Calculated properties

Compound & Space group & System & experiment & Theory & Remark & Ionization potential (IP) [eV] \\
\hline
Y$_{2}$ScGaN$_{4}$ & R3m & (11$\bar{2}$0) surface plane, t$_{film}$ = 6.6 Å & - & GGA-PBE & - & 3.34 \\
WSSe & P-3m1 & sheet, 1 layer & - & LDA & doubtful & 5.74 \\
rutile germanium oxide & P4$_{2}$/mnm & (001) surface plane, t$_{film}$ = 11.6 Å & - & GGA-PBEsol & - & 6.93 \\
MgSbSe$_{3}$ & R$\bar{3}$ & 2D form, thickness of 3 layers & - & PBE+D3(BJ) & - & 5.89 \\
(0 1 0)-oriented InGaAl₂P₄ surface & Cm & film thickness 4.0 Å & - & GGA-PBEsol & - & 5.73 \\
α-GeSe & Pnma & sheet, 3 layers & GeSe (orthorhombic (GeS-type, Pnma)): ionisation energy 5.47 eV (photoemission) & rev-vdW-DF2 & - & 4.72 \\
cubic disodium sulfide & - & (111) surface plane, t$_{film}$ = 11.3 Å & - & LAK & - & 4.30 \\
AgGaAsBr & Cc & (010) surface plane, t$_{film}$ = 8.3 Å & - & WC & - & 4.96 \\
PbFCl-type BaFI & - & (100) surface plane, t$_{film}$ = 11.5 Å & - & HSE06@PBE & - & 5.77 \\
AgCuF$_{4}$ & P2$_{1}$/c & (001) surface plane, t$_{film}$ = 5.7 Å & - & GGA-PBE & - & 6.98 \\
ordered Sb$_{2}$Se$_{1.5}$Te$_{1.5}$ & - & 2D form & - & GGA-PBE & doubtful & 4.98 \\
VReS₃Te & Pmn2₁ & 2D sheet, 1 monolayer & - & SCAN & doubtful & 4.77 \\